First-principles data

YCo2Sb2 (space group I4/mmm, no. 139) was studied in LDA, where its orbital magnetic moment μ_L of the most magnetic species equals 0.057 μ_B, its Poisson's ratio (Hill) equals 0.348, its longitudinal sound speed in the polycrystalline material equals 4.641 km/s, its aggregate shear-wave velocity V_S equals 2.239 km/s and its Debye temperature (elastic) equals 285.0 K.
TiPt2Al (space group P4/mmm, no. 123) (-1% biaxial strain parallel to (001)) was studied in r2SCAN (remark: without LO-TO splitting), where its highest phonon wavenumber at q = 0 (without LO–TO splitting) equals 351 cm^-1.
Within PBEsol, Yb2CN2Cl2 (space group C2/m, no. 12) is found to have an electron effective mass of 1.00 m₀.
Nb6GaCo (space group Pm-3, no. 200) was studied in PBEsol, where its ΔE_f equals -0.15 eV atom⁻¹.
CrRu2MgZn (space group Pmmn, no. 59) (+1.5% biaxial strain parallel to (100)) was studied in r2SCAN+SOC, where its mean density of states in a window of roughly ±0.4 eV centred on E_F equals 0.694 states/eV per atom.
Within PBEsol, In3Al2BP6 (space group P3m1, no. 156) (under an applied pressure of 6 GPa) is found to have a cell volume per atom of 20.0 Å³/atom.
Ag2SnSe3 (space group Cmc21, no. 36) (-4.5% biaxial strain parallel to (001)) was studied in PBEsol, where its strain energy equals 22.99 meV atom⁻¹ and its direction-averaged in-plane stress σ_ip (positive for tension) equals -2.834 GPa.
Within GFN1-xTB (tight binding), rock-salt gallium nitride is found to have a cell volume per atom of 11.0 Å³/atom. In experiments on GaN (P63mc), the volume is 11.52 Å³/atom (diffraction).
SnAt2 (space group P63mc, no. 186) was studied in rev-vdW-DF2, where its electron effective mass equals 0.18 m₀.
HfNi2Sb (space group Fm-3m, no. 225) was studied in LDA (VWN), where its mean density of states in a window of roughly ±0.2 eV centred on E_F equals 0.348 states/eV per atom and its mean Fermi velocity ⟨v_F⟩ equals 6.415 10⁵ m/s.
Within PBEsol, Hg3HfSe2Br6 (space group P21/c) (+2.25% shear strain between [100] and [010]) is found to have a harmonic mean of the directional hole effective masses of 1.188 m₀, a strain energy of 0.502 meV atom⁻¹ and a shear stress component of 0.279 GPa.
fluorite-type PtSn2 (space group Fm-3m, no. 225) was studied in HISS+SOC, where its mean density of states in a window of roughly ±0.2 eV centred on E_F equals 0.269 states/eV per atom and its mean Fermi velocity ⟨v_F⟩ equals 9.526 10⁵ m/s.